Calculated properties

crystal	space group	method	result	observed
CuZn₅	Cmmm	r2SCAN meta-GGA	mass per unit volume 7.970 g/cm3; mean distance to the closest neighbouring atom 2.661 Å; lattice parameter a 3.764 Å; lattice parameter b 11.49 Å; unit-cell parameter c 3.763 Å; mean Cu-site bond distance (CN = 12) 2.663 Å	-
Ti4GaSiC2	P-6m2	r2SCAN meta-GGA	mass per unit volume 4.915 g/cm3; mean distance to the closest neighbouring atom 2.268 Å; lattice parameter a 3.059 Å; unit-cell parameter c 13.06 Å; mean Ga-site bond distance (CN = 12) 2.936 Å	-
SiH₂Br₂	C2/c	r²SCAN+D3(BJ)	mass per unit volume 2.832 g/cm3; mean distance to the closest neighbouring atom 1.769 Å; lattice parameter a 13.36 Å; lattice parameter b 4.537 Å; unit-cell parameter c 15.69 Å; β angle of the conventional unit cell 110.5 degrees	-
SnSiSe	P4/nmm	DFT (PBEsol)	mass per unit volume 5.779 g/cm3; mean distance to the closest neighbouring atom 2.725 Å; lattice parameter a 3.581 Å; unit-cell parameter c 10.12 Å; mean Sn-site bond distance (CN = 9) 3.013 Å	-
Cs3In3As2	R-3m	r2SCAN meta-GGA	mass per unit volume 5.257 g/cm3; mean distance to the closest neighbouring atom 3.237 Å; lattice parameter a 6.137 Å; unit-cell parameter c 25.94 Å; mean In-site bond distance (CN = 2) 2.966 Å	-
Zr₁₂In₂BiAs	Fm-3	r2SCAN meta-GGA	mass per unit volume 7.527 g/cm3; mean distance to the closest neighbouring atom 2.890 Å; lattice parameter a 11.24 Å; mean As-site bond distance (CN = 12) 3.039 Å	-
Li₂ReS₃	R-3c	DFT (PBEsol)	mass per unit volume 5.720 g/cm3; mean distance to the closest neighbouring atom 2.411 Å; lattice parameter a 5.998 Å; unit-cell parameter c 16.56 Å; mean S-site bond distance (CN = 6) 2.432 Å	-
Pd₃TiTeSe₇	Cm	r²SCAN+D3(BJ)	mass per unit volume 6.719 g/cm3; mean distance to the closest neighbouring atom 2.497 Å; lattice parameter a 11.03 Å; lattice parameter b 7.389 Å; unit-cell parameter c 8.322 Å; β angle of the conventional unit cell 130.2 degrees	-
HfPd2Cu	P4/mmm	r2SCAN meta-GGA	mass per unit volume 12.29 g/cm3; mean distance to the closest neighbouring atom 2.778 Å; lattice parameter a 3.986 Å; unit-cell parameter c 3.870 Å; mean Pd-site bond distance (CN = 12) 2.791 Å	-
Ti₃Nb₃CN₅	P3m1	r2SCAN meta-GGA	mass per unit volume 6.812 g/cm3; mean distance to the closest neighbouring atom 2.156 Å; lattice parameter a 3.054 Å; unit-cell parameter c 15.22 Å; mean Nb-site bond distance (CN = 6) 2.204 Å	-
InGaO₃ II	-	DFT (PBEsol)	mass per unit volume 6.671 g/cm3; mean distance to the closest neighbouring atom 1.992 Å; lattice parameter a 3.329 Å; unit-cell parameter c 12.06 Å; mean Ga-site bond distance (CN = 5) 1.938 Å	a = 3.31, c = 12.039 Å (database record of J. Inorg. Nucl. Chem. 30)
SnSi3Te8	C2	HSE06 hybrid DFT	mass per unit volume 4.660 g/cm3; mean distance to the closest neighbouring atom 2.533 Å; lattice parameter a 9.255 Å; lattice parameter b 10.18 Å; unit-cell parameter c 9.260 Å; β angle of the conventional unit cell 90.04 degrees	-
Ga2SbP3	P3m1	DFT (PBEsol)	mass per unit volume 4.335 g/cm3; mean distance to the closest neighbouring atom 2.417 Å; lattice parameter a 3.828 Å; unit-cell parameter c 21.38 Å; mean Sb-site bond distance (CN = 4) 2.711 Å	-
CsNiRhCl₆	P-31m	r²SCAN+rVV10	mass per unit volume 3.305 g/cm3; mean distance to the closest neighbouring atom 2.462 Å; lattice parameter a 6.129 Å; unit-cell parameter c 15.66 Å; mean Cs-site bond distance (CN = 3) 3.223 Å	-
TaHfW₂	Fm-3m	r2SCAN meta-GGA	mass per unit volume 17.26 g/cm3; mean distance to the closest neighbouring atom 2.832 Å; lattice parameter a 6.541 Å; mean Hf-site bond distance (CN = 8) 2.832 Å	-
Ge₂BiO₃	C2/m	r²SCAN+rVV10	mass per unit volume 6.625 g/cm3; mean distance to the closest neighbouring atom 1.960 Å; lattice parameter a 10.26 Å; lattice parameter b 8.167 Å; unit-cell parameter c 5.492 Å; β angle of the conventional unit cell 118.8 degrees	-